{"compound": "magnesium phosphate (Mg₃(PO₄)₂)", "space_group": "R-3m, No. 166", "method": "r2SCAN meta-GGA", "B0 [GPa]": 146, "lab value": "Mg3(PO4)2 (chopinite (Mg-sarcopside), Mg3(PO4)2-II, P21/c): bulk modulus 81.6 GPa (powder, 300 K, synchrotron energy-dispersive XRD)"}
{"compound": "Ni₅Ge₂", "space_group": "P6₃cm, No. 185", "method": "DFT (PBEsol)", "B0 [GPa]": 203}
{"compound": "Cu₂MgIn₂S₅", "space_group": "C222₁, No. 20", "method": "r²SCAN+rVV10", "B0 [GPa]": 73}
{"compound": "HfSiS", "space_group": "P4/nmm, No. 129", "method": "r²SCAN+rVV10", "B0 [GPa]": 145}